Simulation summary

tetragonal Fe1 Mn1 (space group P4/mmm, #123), under uniaxial strain of +1.6% in the [001] direction
functional: DFT-PBEsol
remark: doubtful
lowest optical-branch frequency at the BZ center (negative for an imaginary mode): 159.2 cm⁻¹

trigonal Hf1 Mo1 N2 (space group P-3m1, #164)
functional: PET-OMat-S (machine-learned potential)
lowest optical-branch frequency at the BZ center (negative for an imaginary mode): 134.9 cm⁻¹

tetragonal Ge2 Nb1 Sn1 (space group P-4m2, #115)
functional: RPBE
lowest optical-branch frequency at the BZ center (negative for an imaginary mode): 40.60 cm⁻¹

wurtzite cadmium telluride
functional: MACE-MPA-0+D3(BJ) (machine-learned potential)
lowest optical-branch frequency at the BZ center (negative for an imaginary mode): 22.04 cm⁻¹

15R-silicon carbide (space group R3m, #160)
functional: DFT-PBEsol
lowest optical-branch frequency at the BZ center (negative for an imaginary mode): 161.4 cm⁻¹
average ε∞: 7.185
mean long-wavelength refractive index: 2.680
optical birefringence (extraordinary minus ordinary): 0.051
expt.: electronic permittivity 6.52 (15R, in the basal plane, 300 K), refractive index 2.65 (15R, in the basal plane); SiC (15-layer polytype, R3m): size of the birefringence 0.0474 (doped, at 584 nm, interference fringes in a prism)

Al2AgCu (space group P-6m2)
functional: PET-OMat-S (machine-learned potential)
lowest optical-branch frequency at the BZ center (negative for an imaginary mode): 75.49 cm⁻¹

hexagonal copper aluminum disulfide (space group P63/mmc, #194)
functional: DFT-PBEsol
lowest optical-branch frequency at the BZ center (negative for an imaginary mode): 22.26 cm⁻¹
average ε∞: 7.086
mean long-wavelength refractive index: 2.662
expt.: CuAlS2 (chalcopyrite, I-42d): refractive index 2.4

cubic barium hexaboride (space group Pm-3m, #221), (111)-plane biaxial strain: +3%, cell clamped out of plane
functional: revPBE+D3(BJ)
lowest optical-branch frequency at the BZ center (negative for an imaginary mode): 168.4 cm⁻¹

hexagonal Ag2 Cd1 Ge1 Ni2 (space group P-6m2, #187)
functional: PET-OMat-S (machine-learned potential)
lowest optical-branch frequency at the BZ center (negative for an imaginary mode): -66.63 cm⁻¹

rhombohedral Cl2 Li5 N1 (space group R-3m, #166)
functional: DFT-r2SCAN
lowest optical-branch frequency at the BZ center (negative for an imaginary mode): 104.5 cm⁻¹
average ε∞: 3.384
mean long-wavelength refractive index: 1.840
optical birefringence (extraordinary minus ordinary): -0.021

tetragonal Al1 Bi1 O2 Te1 (space group I4mm, #107)
functional: DFT (LDA)
lowest optical-branch frequency at the BZ center (negative for an imaginary mode): 79.42 cm⁻¹

rhombohedral Al1 Ga1 Se3 (space group R3c, #161)
functional: DFT-PBE
lowest optical-branch frequency at the BZ center (negative for an imaginary mode): 80.51 cm⁻¹

tetragonal hafnium oxide (space group P42/nmc, #137), biaxially strained by +2% in the (001) plane
functional: PET-OMat-S (machine-learned potential)
lowest optical-branch frequency at the BZ center (negative for an imaginary mode): -55.34 cm⁻¹

NbMo2 (space group I4/mmm)
functional: DFT-PBE
lowest optical-branch frequency at the BZ center (negative for an imaginary mode): 189.1 cm⁻¹

tetragonal Ru2 Ta1 Ti1 (space group P4/mmm, #123), under uniaxial strain of -1% in the [001] direction
functional: PET-OMat-S (machine-learned potential)
lowest optical-branch frequency at the BZ center (negative for an imaginary mode): 127.6 cm⁻¹

NbWO4 (space group Cmmm)
functional: DFT-PBEsol
lowest optical-branch frequency at the BZ center (negative for an imaginary mode): 127.8 cm⁻¹

Sc2AlN3 (space group P-3m1), +3% uniaxial strain along [1-100], other dimensions held
functional: DFT-PBEsol
lowest optical-branch frequency at the BZ center (negative for an imaginary mode): 172.7 cm⁻¹

SrCdF4 (space group P4/mmm)
functional: DFT-PBEsol
lowest optical-branch frequency at the BZ center (negative for an imaginary mode): 109.2 cm⁻¹

monoclinic ordered GaAs0.25Sb0.5P0.25 (space group Pm, #6)
functional: PET-OMat-S (machine-learned potential)
lowest optical-branch frequency at the BZ center (negative for an imaginary mode): 30.99 cm⁻¹

trigonal Cl1 Li1 O6 Pd1 (space group P312, #149)
functional: PET-OMAD-S (machine-learned potential)
lowest optical-branch frequency at the BZ center (negative for an imaginary mode): 111.1 cm⁻¹

orthorhombic Li1 Mg1 Ni1 Y2 (space group Cmmm, #65)
functional: PET-OMat-S (machine-learned potential)
lowest optical-branch frequency at the BZ center (negative for an imaginary mode): 58.26 cm⁻¹

monoclinic ordered Pt2Ge0.5Si0.5 (space group C2/m, #12)
functional: MACE-MPA-0 (machine-learned potential)
lowest optical-branch frequency at the BZ center (negative for an imaginary mode): -28.42 cm⁻¹

HfZr2TiSe8 (space group P-42m)
functional: DFT-PBE
lowest optical-branch frequency at the BZ center (negative for an imaginary mode): -42.62 cm⁻¹

W3CP2 (space group R32)
functional: DFT-PBEsol
lowest optical-branch frequency at the BZ center (negative for an imaginary mode): 125.4 cm⁻¹

orthorhombic Ag1 Br3 Cu2 (space group Cmcm, #63)
functional: MACE-MPA-0 (machine-learned potential)
lowest optical-branch frequency at the BZ center (negative for an imaginary mode): -28.93 cm⁻¹

tetragonal ordered In0.5Ga0.5N (space group P-4m2, #115)
functional: DFT (LDA)
lowest optical-branch frequency at the BZ center (negative for an imaginary mode): 145.1 cm⁻¹

monoclinic Hf1 Si4 Ti2 W1 (space group Pm, #6)
functional: PET-MAD-S 1.6 (machine-learned potential)
lowest optical-branch frequency at the BZ center (negative for an imaginary mode): 119.3 cm⁻¹

rutile iridium oxide, under uniaxial strain of -3% in the [110] direction
functional: PET-OMat-S (machine-learned potential)
lowest optical-branch frequency at the BZ center (negative for an imaginary mode): 166.1 cm⁻¹

tetragonal Ge1 S4 Y2 (space group I-4m2, #119)
functional: PET-OMat-S (machine-learned potential)
lowest optical-branch frequency at the BZ center (negative for an imaginary mode): -117.3 cm⁻¹

hexagonal magnesium diboride
functional: revPBE
lowest optical-branch frequency at the BZ center (negative for an imaginary mode): 329.4 cm⁻¹

trigonal Bi1 Cu1 Ni1 Sn1 (space group P3m1, #156)
functional: PET-OMat-S (machine-learned potential)
lowest optical-branch frequency at the BZ center (negative for an imaginary mode): 99.97 cm⁻¹

cubic SrSnO3 (space group Pm-3m)
functional: rev-vdW-DF2
lowest optical-branch frequency at the BZ center (negative for an imaginary mode): 53.55 cm⁻¹